Ba$_{2}$Cu$_{3}$O$_{8}$Y [P4/mmm] (biaxially strained by -3% in the (001) plane) was studied in DFT-r2SCAN (remark: doubtful), where its D(E) averaged from about 0.4 eV below to about 0.4 eV above E$_{F}$ equals 0.398 states/eV per atom. FeMnRh$_{2}$ [P4/mmm] was studied in optB86b-vdW, where its D(E) averaged from about 0.4 eV below to about 0.4 eV above E$_{F}$ equals 0.960 states/eV per atom and its maximum spin magnetic moment on a single atom equals 3.258 Bohr magnetons. ordered Ta$_{0.75}$Nb$_{0.25}$Co$_{2}$ [P3m1] was studied in DFT-PBEsol, where its D(E) averaged from about 0.4 eV below to about 0.4 eV above E$_{F}$ equals 1.441 states/eV per atom, its DOS spin polarization near E$_{F}$ equals -1.37 % and its maximum spin magnetic moment on a single atom equals 0.073 Bohr magnetons. Measurements on unstrained Ca2RuO4 (S-Pbca (insulating)) find an ordered moment of 1.3 μB (for Ru, neutron powder diffraction). dicalcium ruthenate [Cmce] (-1.5% [010] uniaxial strain) was studied in DFT-PBEsol, where its D(E) averaged from about 0.4 eV below to about 0.4 eV above E$_{F}$ equals 0.413 states/eV per atom, its DOS spin polarization near E$_{F}$ equals -6.72 %, its maximum spin magnetic moment on a single atom equals 0.793 Bohr magnetons, its E(ε) − E(0) equals 1.062 meV per atom and its longitudinal stress in uniaxial tension (+) or compression (−) equals -1.750 GPa. Li2Fe3TeO8 [P63mc] (at 4.5 GPa) was studied in DFT-PBEsol, where its D(E) averaged from about 0.4 eV below to about 0.4 eV above E$_{F}$ equals 0.616 states/eV per atom, its DOS spin polarization near E$_{F}$ equals -27.02 % and its maximum spin magnetic moment on a single atom equals 3.193 Bohr magnetons. Within DFT-PBEsol, ScVZn$_{2}$ [P4/mmm] (antiferromagnetic order between adjacent (001) planes) is found to have a D(E) averaged from about 0.4 eV below to about 0.4 eV above E$_{F}$ of 0.908 states/eV per atom, a maximum spin magnetic moment on a single atom of 1.116 Bohr magnetons and an energy relative to the solution obtained from ferromagnetic initial spins of 6.46 meV per V atom. Within optB88-vdW, delta3-molybdenum mononitride is found to have a D(E) averaged from about 0.4 eV below to about 0.4 eV above E$_{F}$ of 0.399 states/eV per atom. copper dioxide [Fd$\bar{3}$m] (biaxially strained by +1% in the (001) plane) was studied in DFT-PBE, where its D(E) averaged from about 0.4 eV below to about 0.4 eV above E$_{F}$ equals 0.769 states/eV per atom, its DOS spin polarization near E$_{F}$ equals 60.23 %, its maximum spin magnetic moment on a single atom equals 0.313 Bohr magnetons, its E(ε) − E(0) equals 0.040 meV per atom and its average in-plane stress (σ$_{xx}$ + σ$_{yy}$)/2 (tensile > 0) equals 0.432 GPa. Within DFT (LDA), B$_{5}$N$_{8}$Sc$_{3}$ [P3m1] is found to have a D(E) averaged from about 0.4 eV below to about 0.4 eV above E$_{F}$ of 0.279 states/eV per atom. Within DFT-PBEsol, ordered Hg$_{0.25}$Zn$_{0.75}$Ba$_{0.5}$Ca$_{0.5}$O$_{2}$ [P4/mmm] is found to have a D(E) averaged from about 0.4 eV below to about 0.4 eV above E$_{F}$ of 0.133 states/eV per atom. Within DFT-r2SCAN, Hf$_{3}$O$_{8}$W [Pmmm] (biaxially strained by +3% in the (001) plane) (remark: doubtful: the average over energy may be far from the value at the Fermi level itself, and can even change the other way) is found to have a D(E) averaged from about 0.4 eV below to about 0.4 eV above E$_{F}$ of 0.419 states/eV per atom. Within PBE+D3, Bi$_{2}$Cu$_{2}$MgO$_{8}$Sr$_{2}$ [I4/mmm] (at a pressure of 4.5 GPa) (remark: doubtful) is found to have a D(E) averaged from about 0.4 eV below to about 0.4 eV above E$_{F}$ of 0.159 states/eV per atom. Se$_{8}$Sn$_{3}$Ti [C2/m] (biaxially strained by +2% in the (100) plane) was studied in r²SCAN+D3(BJ), where its D(E) averaged from about 0.4 eV below to about 0.4 eV above E$_{F}$ equals 0.180 states/eV per atom, its E(ε) − E(0) equals 7.319 meV per atom and its average in-plane stress (σ$_{xx}$ + σ$_{yy}$)/2 (tensile > 0) equals 2.253 GPa. LiNbOS [Pm] was studied in DFT-PBEsol, where its D(E) averaged from about 0.4 eV below to about 0.4 eV above E$_{F}$ equals 0.382 states/eV per atom. Au$_{5}$Pt$_{6}$Zn [P$\bar{6}$m2] (biaxially strained by +0.8% in the (10$\bar{1}$0) plane) was studied in DFT-PBEsol, where its D(E) averaged from about 0.4 eV below to about 0.4 eV above E$_{F}$ equals 0.534 states/eV per atom, its E(ε) − E(0) equals 1.989 meV per atom and its average in-plane stress (σ$_{xx}$ + σ$_{yy}$)/2 (tensile > 0) equals 2.515 GPa. HfVS4 [P-3m1] was studied in DFT-r2SCAN, where its D(E) averaged from about 0.4 eV below to about 0.4 eV above E$_{F}$ equals 0.348 states/eV per atom, its DOS spin polarization near E$_{F}$ equals 85.13 % and its maximum spin magnetic moment on a single atom equals 1.233 Bohr magnetons.